First-principles data

Compound, Symmetry, Case, Method, Remark, Result, lab value
Zn₂TiSnO₆, R3, "+1.5% uniaxial deformation along [0001], cell otherwise fixed", vdW-DF2, doubtful, hole effective mass (harmonic mean over directions) 2.666 m0, -
CuGaCr₄S₈, F4̄3m, uniaxial strain ε = +1% along [111], GGA-PBE, -, maximum local spin moment 2.676 μB; strain energy E_s 0.620 meV/atom, "unstrained CuGaCr4S8 (F-43m): ordered moment = 2.47 μB (for Cr, 2 K, powder neutron diffraction)"
Pd₂Na, P6₃/mmc, under biaxial strain of +2.4% in the (0001) plane, PET-MAD-S 1.6 (machine-learned potential), -, volume per atom 18.3 Å³ per atom, -
NbTi₃O₈, C2/m, -, GGA-PBEsol, -, lattice constant a 9.312 Å; cell length b 5.929 Å; c 4.656 Å; crystallographic density D_x 4.709 g/cm3; average distance from each atom to its closest neighbor 1.967 Å; β (conventional cell) 90.43 degrees, -
wolframite-type ScTaO₄, -, uniaxial strain ε = -1.5% along [001], SevenNet-l3i5 (machine-learned potential), -, volume per atom 11.9 Å³ per atom, -
HfMoN₂, P6̄m2, at p = 5 GPa, GGA-PBEsol, -, volume per atom 10.5 Å³ per atom, -
LaCu2, P6/mmm, at 3 GPa, GGA-PBEsol, -, volume per atom 19.0 Å³ per atom, LaCu2 (P6/mmm) at ambient pressure: volume = 20.76 Å³/atom (diffraction)
MnPS₃, C2/m, under biaxial strain of +0.8% in the (001) plane, TASK, -, maximum local spin moment 4.428 μB, "unstrained MnPS3 (monoclinic layered, antiferromagnetic, C2/m): ordered moment = 4.43 μB (for Mn, neutron powder diffraction)"
MgCdSeTe, Pmm2, -, MS2, -, m_e* 0.16 m0, -
Ca2NH, P-3m1, +1.5% shear strain between [11-20] and [1-100], GGA-PBE, without LO-TO splitting, top zone-centre optical mode 738 cm⁻¹, -
In₄TeSe₂S, Fmm2, -, PET-OMat-S (machine-learned potential), -, formation enthalpy -0.41 eV atom⁻¹, -
Au₅Cu₃Sn₈, P2/m, uniaxial strain ε = +1% along [001], GGA-PBEsol, -, lattice constant a 7.434 Å; cell length b 4.204 Å; c 10.74 Å; crystallographic density D_x 10.52 g/cm3; average distance from each atom to its closest neighbor 2.696 Å; minimum distance from Au to its nearest neighbors 2.584 Å, -